Calculated properties

Compound	Space group	Case	Method	Remark	Result	measured
iron(II) oxide (FeO)	C2/m	-	r2SCAN	the magnetic order is undecided	largest atomic moment 3.41 μB; magnetisation 0.00 T; lead of parallel spins over the best other order -0.4 meV per magnetic atom	FeO (Fm-3m): ordered moment = 4.03 μB (for Fe, for the composition Fe₀.₉₉O, at 8 K, by neutron diffraction, on a powder)
tetragonal InTe	I4/mcm	-	HSE06	-	calculated band gap 0.1 eV	band gap = 0.22 eV (polycrystal, optical absorption)
BiCu2SbS4	Pm	-	r²SCAN+D4	-	shear modulus 29 GPa; Young's modulus 77 GPa	-
Sc3ZrRh4SbTe3	P-43m	(111) surface	r2SCAN	may be polar	surface energy 1.5 J/m2	-
samarium fluoride (SmF3)	Pnma	(101) slab	r2SCAN	-	surface energy 0.7 J/m2	-
Zr3SnO7	Pmmn	-	r2SCAN	-	bulk modulus 90 GPa	-
Ba2ScSbO6	Fm-3m	-	r2SCAN	-	shear modulus 101 GPa; Young's modulus 248 GPa	-
Ba4ScZr2TaO12	I4/mmm	-	r2SCAN	-	volume 14 Å³/atom	-